Calculated properties

Crystal  Space group  Method  Bulk modulus K [GPa]  experimental value
Pd3PtS4  Fmmm  PET-OMAD-S (machine-learned potential)  112  -
Cd4Sb3AsBr4  Cm  rVV10  19  -
La6Ti3O2  I4/mmm  PBEsol  33  -
c-BAs  -  PET-OMAD-S (machine-learned potential)  134  bulk modulus 148 GPa (zinc blende)
ScSbO4  P2_1/c  r2SCAN  197  -
Ba3Bi4O9  R32  r2SCAN  34  -
ordered Mg0.2Zn0.8S0.2Se0.8  I-4m2  PBEsol  63  -
Au5Pt3  P4/mmm  PBEsol  214  -
ordered Ge0.5Si3.5C  R3m  PET-MAD-S 1.6 (machine-learned potential)  109  -
ordered Hf0.5Ti0.5As0.5P0.5  P6_3mc  PET-OMat-S (machine-learned potential)  130  -
Ca2BiSbO6  R-3  PBEsol  125  -
RbAlSi  P6_3/mmc  PBEsol  34  -
Cs2RbTlF4  P2/m  PBEsol  29  -
BeCd2Hg3Te6  P3m1  PET-MAD-S 1.6+D3(BJ) (machine-learned potential)  43  -
ordered Cd0.8Hg0.2S0.8Se0.2  R3m  PET-OMat-S (machine-learned potential)  50  -
W2CuPd3  Pmm2  PBEsol  259  -